Simulation summary

formula; space group; measured; theory; remark; calculated band gap [eV]
Co2Al; No. 123; -; r2SCAN; -; 0.00
AlSe; No. 160; -; r2SCAN; -; 1.73
ordered Hg0.5Cd0.5Te0.5Se0.5; No. 160; -; r²SCANh; -; 0.45
MgTiN2; No. 166; -; an optimally tuned hybrid; -; 1.07
defect chalcopyrite CdIn2Te4; I-4; band gap = 1.15 eV (indirect); HSE06+D3; -; 1.72
alpha-Ge3N4; -; -; DD-r²SCANH with spin-orbit coupling; -; 4.48
BeZnSn2As4; I-4; -; HSE06; -; 1.15
MgZnSiTe4; I-4; -; DD-r²SCANH with spin-orbit coupling; -; 2.05
YMoN2; No. 62; -; HSE06; -; 0.00
Tm2CO; C2/c; -; HSE06; 4f levels left out; 0.13
Zn5Se4S; R3m; ZnS0.2Se0.8 (P63mc): band gap = 2.84 eV (nanostructure, UV-vis absorption edge); HSE06; -; 2.50
Sc2O2S; P63/mmc; -; DD-RSH-CAM; -; 3.81
Pb2TeBr2; No. 62; -; HSEsol; -; 1.99
Bi2Sn3Se6; R-3m; -; r²SCAN+rVV10; -; 0.29
LiCu5I6; P3m1; -; HSE06; -; 3.10
NdBr2Cl; No. 6; -; DD-r²SCANH; 4f levels left out; 5.63
Sc4In2O9; No. 165; -; DD-RSH-CAM with spin-orbit coupling; -; 6.50
InGeSe3; No. 148; -; G0W0 with spin-orbit coupling; -; 1.58
AgZn2InTe4; No. 82; -; G0W0 with spin-orbit coupling; -; 1.19
pyrite-type MgTe2; Pa-3; -; G0W0 with spin-orbit coupling; -; 2.10
YHfF7; No. 4; -; r²SCAN0; -; 10.48
Lu3CuGeSe7; P63; -; HSE06; -; 1.91
LiTl(CN)4; P-43m; -; HSE06; -; 6.07
Cd2As3I; C2/c; -; HSE06; -; 1.43